Simulation summary

Ti4AuC2As in P-6m2, no. 187, copper substitutional on gold, 1 of 4 replaced
functional: r²SCAN
lattice parameter a: 3.122 Å
lattice constant c: 12.76 Å
mean dopant–neighbour distance over the 12 closest atoms: 2.969 Å
ΔV_atom/V_atom: -0.772 %

MgZn7S7Te in P1, no. 1
functional: r²SCAN
lattice parameter a: 3.903 Å
b-axis length: 7.487 Å
lattice constant c: 12.10 Å

Cd3S2Se in Immm, no. 71
functional: r²SCAN
lattice parameter a: 3.908 Å
b-axis length: 5.538 Å
lattice constant c: 11.74 Å

HfZr2Ti5N4 in Pmm2, no. 25, carbon substitutional on nitrogen (next to 1 Hf and 5 Ti), 1 of 12 replaced
functional: r²SCAN
lattice parameter a: 3.140 Å
b-axis length: 7.381 Å
lattice constant c: 7.146 Å
mean dopant–neighbour distance over the 6 closest atoms: 2.163 Å
ΔV_atom/V_atom: 0.487 %

SrCaBi6 in P4/mmm, Cd substituting for Bi (next to 8 Bi and 4 Sr), 1 in 24
functional: r²SCAN
lattice parameter a: 4.974 Å
lattice constant c: 10.13 Å
mean dopant–neighbour distance over the 12 closest atoms: 3.527 Å
ΔV_atom/V_atom: -0.573 %

CaCu12 in C2/m, no. 12
functional: r²SCAN
lattice parameter a: 9.666 Å
b-axis length: 8.400 Å
lattice constant c: 4.784 Å

zinc-blende ZnSe in F-43m, C substituting for Se, 6.25% C
functional: r²SCAN
lattice parameter a: 5.596 Å
mean dopant–neighbour distance over the 4 closest atoms: 1.993 Å
ΔV_atom/V_atom: -3.641 %

FeIn2Se4 in I-4, no. 82, copper substitutional on iron, 1 of 5 replaced
functional: r²SCAN
lattice parameter a: 5.787 Å
lattice constant c: 11.51 Å
mean dopant–neighbour distance over the 4 closest atoms: 2.431 Å
ΔV_atom/V_atom: -0.796 %

Ca2RuCuO6 in R3, no. 146
functional: PBEsol
lattice parameter a: 5.449 Å
lattice constant c: 13.09 Å
mass density: 5.045 g cm⁻³
avg. NN distance rNN: 1.997 Å
mean bond length at the Ca site for 6-fold coordination: 2.370 Å

Ba2MnTe3 in Pnma, no. 62
functional: r²SCAN
remark: not the ground state
lattice parameter a: 9.804 Å
b-axis length: 4.777 Å
lattice constant c: 19.10 Å
experiment: a = 9.72, b = 4.73, c = 18.98 Å (diffraction, on the paper's own axes)

Pb8S7Se in Cmmm
functional: PBEsol
lattice parameter a: 8.386 Å
b-axis length: 23.71 Å
lattice constant c: 4.191 Å

FeCo7 in Fm-3m, no. 225, aluminum substitutional on iron, 1 of 4 replaced
functional: r²SCAN
lattice parameter a: 7.055 Å
mean dopant–neighbour distance over the 12 closest atoms: 2.516 Å
ΔV_atom/V_atom: 0.320 %

HgZn3Se3Te in Pm, no. 6
functional: HSE06
lattice parameter a: 7.259 Å
b-axis length: 4.194 Å
lattice constant c: 7.280 Å
β angle of the conventional unit cell: 109.6 degrees

InAl2NAs2 in Cm, no. 8
functional: r²SCAN
lattice parameter a: 12.69 Å
b-axis length: 3.744 Å
lattice constant c: 5.322 Å
mass density: 4.761 g cm⁻³
avg. NN distance rNN: 2.155 Å
β angle of the conventional unit cell: 113.4 degrees

TeSe2, chlorine substitutional on selenium in a sheet, 1 of 24 replaced
functional: PBEsol
lattice parameter a: 3.888 Å
b-axis length: 5.143 Å
thickness excluding van der Waals radii: 2.475 Å
per-atom area change ΔA/A0: -0.112 %

In2GaAs2Sb in Pmm2, no. 25, silicon substitutional on gallium (next to 4 As), 1 of 4 replaced
functional: r²SCAN
lattice parameter a: 4.332 Å
b-axis length: 4.346 Å
lattice constant c: 18.24 Å
mean dopant–neighbour distance over the 4 closest atoms: 2.442 Å
ΔV_atom/V_atom: -0.012 %

K2ScInO4 in P2/m, no. 10, sulfur substitutional on oxygen (next to 2 In and 1 Sc), 1 of 16 replaced
functional: HSE06
lattice parameter a: 5.739 Å
b-axis length: 3.286 Å
lattice constant c: 6.530 Å
mean dopant–neighbour distance over the 3 closest atoms: 2.510 Å
ΔV_atom/V_atom: 4.184 %

In5GaTeSe5 in P3m1, no. 156
functional: r2SCAN+D3(BJ)
lattice parameter a: 4.030 Å
lattice constant c: 25.28 Å

β-TeO3
functional: r²SCAN
lattice parameter a: 4.936 Å
lattice constant c: 13.06 Å
mass density: 6.349 g cm⁻³
avg. NN distance rNN: 1.914 Å
mean bond length at the Te site for 6-fold coordination: 1.914 Å
experiment: a = 4.908, c = 13.061 Å (diffraction), density 5.07 g/cm³

triclinic CuWO4, niobium substitutional on copper, 1 of 4 replaced
functional: PBEsol
remark: not the ground state
lattice parameter a: 4.676 Å
b-axis length: 4.942 Å
lattice constant c: 5.774 Å
mean dopant–neighbour distance over the 4 closest atoms: 1.984 Å
ΔV_atom/V_atom: 0.546 %

In3Se2S in C2/m, no. 12
functional: r2SCAN+D3(BJ)
lattice parameter a: 11.63 Å
b-axis length: 4.046 Å
lattice constant c: 14.12 Å

WGe2 in I4/mmm, no. 139, arsenic substitutional on germanium, 1 of 18 replaced
functional: r²SCAN
lattice parameter a: 3.322 Å
lattice constant c: 8.206 Å
mean dopant–neighbour distance over the 10 closest atoms: 2.730 Å
ΔV_atom/V_atom: 0.234 %

Ti5Zn4Al in P4/mmm, no. 123
functional: r²SCAN
lattice parameter a: 2.815 Å
lattice constant c: 19.59 Å
mass density: 5.648 g cm⁻³
avg. NN distance rNN: 2.778 Å
shortest interatomic distance: 2.774 Å

ZrPt6Cu in P4/mmm, no. 123
functional: r²SCAN
lattice parameter a: 3.958 Å
lattice constant c: 7.838 Å